Computed values

At the r2SCAN+U level, NiFe₂(PO₄)₂ [P2₁/c, No. 14] shows a K/μ of 2.15, a speed of sound (longitudinal) of 6.36 km s⁻¹, a shear sound velocity of 3.41 km s⁻¹, a mean sound velocity vm of 3.81 km s⁻¹, a ΘD of 504 K and a minimum lattice thermal conductivity of 1.4 W/(m·K). As measured, PbTiO3 (P4mm) has a Debye temperature of 337 K (polycrystal, calorimetric, specific heat). At the r2SCAN meta-GGA level, PbTiO₃ [C2/c, No. 15] shows a K/μ of 1.40, a speed of sound (longitudinal) of 3.57 km s⁻¹, a shear sound velocity of 2.16 km s⁻¹, a mean sound velocity vm of 2.39 km s⁻¹, a ΘD of 283 K and a minimum lattice thermal conductivity of 0.70 W/(m·K). According to r2SCAN+rVV10, Zr₃Te₄ [C2/m, No. 12] (remark: metallic, and in good metals electrons carry most of the heat) has a K/μ of 1.76, a speed of sound (longitudinal) of 4.10 km s⁻¹, a shear sound velocity of 2.33 km s⁻¹, a mean sound velocity vm of 2.59 km s⁻¹, a ΘD of 257 K and a minimum lattice thermal conductivity of 0.54 W/(m·K). According to r2SCAN meta-GGA, HfTi₄Mn [C2/m, No. 12] (remark: metallic, and in good metals electrons carry most of the heat) has a K/μ of 1.92, a speed of sound (longitudinal) of 5.59 km s⁻¹, a shear sound velocity of 3.10 km s⁻¹, a mean sound velocity vm of 3.45 km s⁻¹, a ΘD of 403 K and a minimum lattice thermal conductivity of 1.0 W/(m·K). At the r2SCAN+rVV10 level, Sr₄SiP₄ [P4̄3n, No. 218] shows a K/μ of 1.60, a speed of sound (longitudinal) of 5.35 km s⁻¹, a shear sound velocity of 3.13 km s⁻¹, a mean sound velocity vm of 3.47 km s⁻¹, a ΘD of 346 K and a minimum lattice thermal conductivity of 0.73 W/(m·K). According to r2SCAN+rVV10, Ac₂NpN₂Te₂ [C2/m, No. 12] has a K/μ of 1.83, a speed of sound (longitudinal) of 3.59 km s⁻¹, a shear sound velocity of 2.02 km s⁻¹, a mean sound velocity vm of 2.24 km s⁻¹, a ΘD of 225 K and a minimum lattice thermal conductivity of 0.48 W/(m·K). At the r2SCAN meta-GGA level, LaFe₂GeP [I4mm, No. 107] (remark: metallic, and in good metals electrons carry most of the heat) shows a K/μ of 1.57, a speed of sound (longitudinal) of 4.91 km s⁻¹, a shear sound velocity of 2.88 km s⁻¹, a mean sound velocity vm of 3.19 km s⁻¹, a ΘD of 367 K and a minimum lattice thermal conductivity of 0.89 W/(m·K). According to r2SCAN meta-GGA, V₆RhGe [Pm3̄, No. 200] (remark: metallic, and in good metals electrons carry most of the heat) has a K/μ of 2.14, a speed of sound (longitudinal) of 6.79 km s⁻¹, a shear sound velocity of 3.64 km s⁻¹, a mean sound velocity vm of 4.07 km s⁻¹, a ΘD of 511 K and a minimum lattice thermal conductivity of 1.4 W/(m·K). At the r2SCAN meta-GGA level, Mn₃Ni [P6₃/mmc, No. 194] (remark: metallic, and in good metals electrons carry most of the heat) shows a K/μ of 1.74, a speed of sound (longitudinal) of 5.30 km s⁻¹, a shear sound velocity of 3.02 km s⁻¹, a mean sound velocity vm of 3.36 km s⁻¹, a ΘD of 426 K and a minimum lattice thermal conductivity of 1.1 W/(m·K). According to r2SCAN meta-GGA, ordered MgGa₀.₅Al₀.₅ [C2/m, No. 12] (remark: metallic, and in good metals electrons carry most of the heat) has a K/μ of 1.76, a speed of sound (longitudinal) of 5.56 km s⁻¹, a shear sound velocity of 3.16 km s⁻¹, a mean sound velocity vm of 3.51 km s⁻¹, a ΘD of 394 K and a minimum lattice thermal conductivity of 0.94 W/(m·K). At the r2SCAN+rVV10 level, Hf₃Te₄ [P6₃/m, No. 176] (remark: metallic, and in good metals electrons carry most of the heat) shows a K/μ of 1.68, a speed of sound (longitudinal) of 3.41 km s⁻¹, a shear sound velocity of 1.96 km s⁻¹, a mean sound velocity vm of 2.18 km s⁻¹, a ΘD of 212 K and a minimum lattice thermal conductivity of 0.43 W/(m·K). At the r2SCAN meta-GGA level, Hf₆CoGa₂ [P6̄2m, No. 189] (remark: metallic, and in good metals electrons carry most of the heat) shows a K/μ of 1.88, a speed of sound (longitudinal) of 4.21 km s⁻¹, a shear sound velocity of 2.35 km s⁻¹, a mean sound velocity vm of 2.61 km s⁻¹, a ΘD of 291 K and a minimum lattice thermal conductivity of 0.69 W/(m·K).